First-principles data

ordered Sn0.25Si0.75C [P-43m], 8 GPa by PET-OMat-S (machine-learned potential) -> V/N 11.3 A^3/atom
cubic ZrO2 by DFT (LDA) -> V/N 10.6 A^3/atom; vs experiment: volume = 10.99 Å³/atom (diffraction)
SnGeSiO6 [P2] by DFT-PBEsol -> V/N 17.3 A^3/atom
γ-Ge3N4 [Fd-3m] by MACE-MPA-0+D3(BJ) (machine-learned potential) -> V/N 10.1 A^3/atom
BaSrZr2O6 [P4/mmm], biaxially strained by +1.5% in the (001) plane by PET-OMAD-S+D3(BJ) (machine-learned potential) -> V/N 14.4 A^3/atom
GeBiSb3S7 [P3m1] by DFT (LDA) -> V/N 22.6 A^3/atom
InGaP2 [P3m1] by MACE-MPA-0 (machine-learned potential) -> V/N 23.8 A^3/atom
NaTl [Fd-3m] by SevenNet-l3i5 (machine-learned potential) -> V/N 28.3 A^3/atom; vs experiment: volume = 26.19 Å³/atom (diffraction)
Ru5Rh [Pmm2], +4.5% axial strain in the [100] direction by PET-OMAD-S (machine-learned potential) -> V/N 13.6 A^3/atom
Sn2SSe3 [P3m1] by PBE+D3(BJ) -> V/N 24.7 A^3/atom
Ru3Pt [Pmm2] by DFT-PBE -> V/N 14.2 A^3/atom
rock-salt ScSe, +1.6% axial strain in the [111] direction by DFT-PBEsol -> V/N 19.7 A^3/atom; vs experiment: unstrained ScSe (Fm-3m): volume = 20.09 Å³/atom (diffraction)